DFT results

Formula, Space group, Case, Method, Remark, Highest zone-center phonon [cm-1], experiment
PtRb2Si2, P-3m1, -, SevenNet-l3i5+D3(BJ) (machine-learned potential), without LO-TO splitting, 631, -
yttrium thiophosphate (YPS4), I-4, lattice parameters set to InPS4 values, PBEsol, without LO-TO splitting, 539, -
LuS2Tl, R-3m, -, PBEsol, without LO-TO splitting, 277, -
ordered InP0.75Sb0.25, P-43m, -, GFN1-xTB (tight binding), without LO-TO splitting, 326, -
AsB2N, P-4m2, -, PBEsol, without LO-TO splitting, 838, -
ZrSiO4, I41/amd, at 20 GPa, PBEsol, without LO-TO splitting, 1104, "ZrSiO4 (zircon, tetragonal, I41/amd) at ambient pressure: highest zone-centre phonon = 1008 cm⁻¹ (Raman spectroscopy)"
2H-SiC, P63mc, +1.5% shear strain between [0001] and [11-20], PBEsol, without LO-TO splitting, 827, "unstrained SiC (3C (zinc blende), F-43m): highest zone-centre phonon = 797.5 cm⁻¹ (292 K, FTIR reflectance)"
half-Heusler lithium zinc phosphide, -, -, r2SCAN, without LO-TO splitting, 377, highest zone-centre phonon = 363 cm⁻¹ (Raman scattering)
CaSSe4, Cmcm, -, MACE-MPA-0 (machine-learned potential), without LO-TO splitting, 330, -
rock-salt zirconium nitride, Fm-3m, -, WC, without LO-TO splitting, 497, -
NiAl3, P-6m2, -, PET-OMAD-S (machine-learned potential), without LO-TO splitting, 354, -
zinc-blende ZnS, F-43m, +1% isotropic strain within the (001) plane, PBEsol, without LO-TO splitting, 277, "unstrained ZnS (F-43m): highest zone-centre phonon = 277.5 cm⁻¹ (16 K, Raman scattering)"